DFT results

When a Sr(Rb) center in cubic perovskite RbMgF3 in #221 (doped with 25% strontium) is calculated with PW91 (remark: doubtful), the net spin moment of the cell is 0.332 μB and the largest spin moment on one atom is 0.012 μB.
We ran LDA on an isolated sheet of 3R-MoSe2 in #160 (layer count 4) and found that its electron effective mass is 0.75 electron masses.
When a V(Pt)^{0} center in 1T-PtSe2 (supercell of 27 atoms) is calculated with rev-vdW-DF2, the density of states within about 0.4 eV of the Fermi level is 0.284 states/eV per atom.
When P substituting for O (next to 3 Mg and 3 Zn) in MgZnO2 in R-3m (1 in 16) is calculated with BLYP (remark: doubtful: it includes the strain energy of another functional's geometry), the substitution energy is 6.8 eV.
When a sheet of ZrSnS4 in P2/m (2 layers) is calculated with PBE+D3(BJ), the ionization energy is 6.6 eV.
We ran r2SCAN on the (010) surface plane of iridium nickel germanide (IrNiGe2) in #11 (7.2 Å thick) (remark: doubtful: it includes the strain energy of another functional's geometry) and found that its surface energy is 1.7 J/m².
When the (001) surface plane of rock-salt LiCl (7.7 Å thick) is calculated with PBE, the electron affinity is 1.2 eV.
When NaCu4S2O2 in P3m1 is calculated with SCAN (remark: doubtful: it includes the strain energy of another functional's geometry), the energy of mixing from NaCu4S4 and NaCu4O4 in the P-3m1 structure is 73.42 meV/atom.
When hafnium zirconium silicide (Hf5Zr3Si8) in #5 is calculated with r2SCAN, the density of states within about 0.4 eV of the Fermi level is 0.299 states/eV per atom.
In the lab, CdSe (P63mc) shows a volume of 28.05 Å³/atom (diffraction). When zinc-blende CdSe in F-43m is calculated with LDA, the volume is 27 Å³ per atom.
When ScAl2In3N6 in Cm is calculated with PBE (remark: doubtful: it includes the strain energy of another functional's geometry), the energy of mixing from ScInN2 and AlInN2 in the R3m structure is -4.117 meV/atom.
We ran MACE-MPA-0 (machine-learned potential) on Co2 Hf1 Ni2 Si4 Zr1 in #21 and found that its transverse speed of sound in a polycrystal is 3.455 km/s and its elastic Debye temperature is 480.1 K.
When a V(Ba)^{0} center in a sheet of barium tin fluoride (BaSnF4) (supercell of 24 atoms) is calculated with PBE+D3 (remark: doubtful), the work function is 5.3 eV.
When the (11-20) surface of BeTiB in P-6m2 (6.6 Å film) is calculated with PBE, the density of states within about 0.2 eV of the Fermi level is 0.775 states/eV per atom.
When an isolated sheet of tungsten molybdenum oxide (WMo3O12) in #38 (1-layer-thick film) is calculated with PBE (remark: doubtful), the electron affinity is 8.1 eV.
When an As(Se) center in a sheet of vanadium selenide (VSe2) (doped with 4.17% arsenic) is calculated with PBEsol, the density of states within about 0.4 eV of the Fermi level is 0.616 states/eV per atom, the spin polarisation near the Fermi level is 3.71 %, the net spin moment of the cell is 6.878 μB and the largest spin moment on one atom is 0.643 μB.
When the Ni-Au-Sn compound Ni2AuSn in #225 is calculated with PBEsol, the bulk modulus is 173 GPa.
We ran RPBE on a sheet of AlNbN2Br2 in Pm (1 layer) (remark: doubtful) and found that its ionization energy is 5.6 eV.
When the (010) surface plane of S1 Se1 Zn2 in #26 (13.7 Å thick) is calculated with PBE0@PBE, the calculated band gap is 3.4 eV.
We ran SevenNet-l3i5 (machine-learned potential) on As1 Nb3 P2 in #44 and found that its formation energy is -0.9 eV per atom.
In the lab, bulk BP (F-43m) shows a band gap of 2.1 eV. We ran HSE06 on the (110) surface plane of cubic BP (8.0 Å thick) and found that its calculated band gap is 1.4 eV.
When the (10-10) surface plane of titanium cobalt silicide (TiCoSi) in #189 (15.5 Å thick) is calculated with PBEsol, the surface energy is 3.1 J/m².
When an isolated sheet of Ge2 S5 Sb1 Sc1 in #156 (1-layer-thick film) is calculated with rev-vdW-DF2 (remark: doubtful), the electron affinity is 5.7 eV.
When the (010) surface plane of orthorhombic CaH2 (8.8 Å thick) is calculated with HSE06@PBE, the calculated smallest direct gap is 4.332 eV.
When a Cl(S) center in Mg4 S1 Se3 in #221 (1 out of 4) is calculated with r2SCAN+rVV10, the calculated widest gap near the Fermi level is 2.567 eV and the calculated gap between filled and empty levels is 0.000 eV.
We ran PBE on a Sn(In) center in As1 Bi1 Ga1 In1 in #25 (doped with 12.5% tin) and found that its density of states within about 0.4 eV of the Fermi level is 0.157 states/eV per atom.
We ran MACE-MPA-0+D3(BJ) (machine-learned potential) on the (0001) surface plane of alpha-quartz GeO2 (7.6 Å thick) and found that its surface energy is 1.1 J/m².
In experiments on TaS2 (P-3m1), the work function is 5.2 eV. When an isolated sheet of 1T-TaS2 (layer count 3) is calculated with PBE+D3(BJ), the work function is 5.1 eV.
As measured, SnSe (Pnma) has a work function of 3.9 eV. We ran r2SCAN on the (110) surface plane of rock-salt SnSe in #225 (10.5 Å thick) and found that its work function is 4.1 eV.
We ran PBE on a Hf(Ti) center (next to 3 C and 3 N) in C1 N2 Ti3 in #164 (doped with 16.7% hafnium) and found that its density of states within about 0.4 eV of the Fermi level is 0.366 states/eV per atom.
When the (11-20) surface plane of magnesium cadmium telluride (MgCdTe2) in #160 (11.6 Å thick) is calculated with PET-OMAD-S (machine-learned potential), the surface energy is 0.3 J/m².
When an Al(Si) center (site 1 of 2) in C2 Si1 Ti1 in #156 (1 out of 8) is calculated with LDA (remark: doubtful: the moment doesn't fit the electron count, so bands are partly filled on this k-mesh), the net spin moment of the cell is 0.602 μB and the largest spin moment on one atom is 0.082 μB.